{"compound": "SnSb2Te4", "space_group": "R-3m", "system": "chlorine replacing tellurium (3-fold site), 1/16 substitution", "method": "r²SCAN+rVV10", "lattice parameter along the a axis [Å]": 4.358, "cell parameter along the c axis [Å]": 41.35, "average distance from the dopant site to its 3 nearest neighbors [Å]": 2.966, "ΔV_atom/V_atom [%]": -0.612}
{"compound": "ZrSiO4 (zirconium orthosilicate)", "space_group": "I41/amd", "system": "gallium replacing silicon, 1/6 substitution", "method": "DD-RSH-CAM", "calculated max. energy gap near EF [eV]": 6.823, "calculated HOMO-LUMO energy gap ΔEHL [eV]": 0.000, "total spin moment ms of the cell [μ_B]": 1, "largest single-site spin moment (m_max) [μ_B]": 0.158, "expt.": "undoped ZrSiO4 (I41/amd): band gap 7.1 eV (estimate from synchrotron-excited luminescence spectra)"}
{"compound": "Rb3IrO4", "space_group": "I4/mmm", "method": "LDA", "largest single-site spin moment (m_max) [μ_B]": 0.929}
{"compound": "Zr2NiGeSi", "space_group": "C2/m", "method": "SevenNet-l3i5 (machine-learned potential)", "E_f [eV atom⁻¹]": -0.91}
{"compound": "Ba2Ir2Al7In", "space_group": "P2/m", "method": "HSE", "calculated Eg [eV]": 0.00}
{"compound": "ZrTi2N", "space_group": "Cmmm", "system": "niobium replacing titanium, 1/18 substitution", "method": "GAM", "remark": "doubtful: it includes the strain energy of another functional's geometry", "energy of substitution [eV]": 0.40}
{"compound": "AgSeSTaO7", "space_group": "Ama2", "method": "HSE06+D3", "average distance from S to its 3 nearest neighbors [Å]": 1.536}
{"compound": "Ta2WMoC4", "space_group": "P3m1", "system": "(11-20) surface, 4.4 Å film", "method": "optB88-vdW", "density of states within about 0.2 eV of the Fermi energy [states/eV per atom]": 0.592}
{"compound": "Au6Sn2BiSb3", "space_group": "Amm2", "method": "r²SCAN", "E_f [eV atom⁻¹]": -0.05}
{"compound": "V5Pd(110)", "space_group": "C2/m", "system": "11.4 Å thin film", "method": "r²SCAN+SOC", "work function Φ [eV]": 3.67}
{"compound": "AuSbTe(110)", "space_group": "C2/c", "system": "4.2 Å thin film", "method": "GGA-PBEsol", "surface energy σ [J m-2]": 0.23}
{"compound": "YCuS2", "space_group": "Pnma", "method": "BEEF-vdW", "calculated max. energy gap near EF [eV]": 1.744, "calculated HOMO-LUMO energy gap ΔEHL [eV]": 1.744}
{"compound": "Ba2AgAuAs2", "space_group": "P-6m2", "system": "neutral barium vacancy defect, 24 atoms per supercell", "method": "r²SCAN", "density of states within about 0.4 eV of the Fermi energy [states/eV per atom]": 0.331}
{"compound": "Ba7ZrCa4Au4", "space_group": "Imm2", "system": "long dopant–dopant distance", "method": "r²SCAN+SOC", "density of states within about 0.4 eV of the Fermi energy [states/eV per atom]": 0.970}
{"compound": "TaPd", "space_group": "P4/mmm", "system": "(110) surface, 7.9 Å film", "method": "r²SCAN", "surface energy σ [J m-2]": 2.56}
{"compound": "ordered Ta0.75Nb0.25Ru3", "space_group": "Im-3m", "method": "optB88-vdW", "remark": "doubtful: it includes the strain energy of another functional's geometry", "E_f [eV atom⁻¹]": -0.19}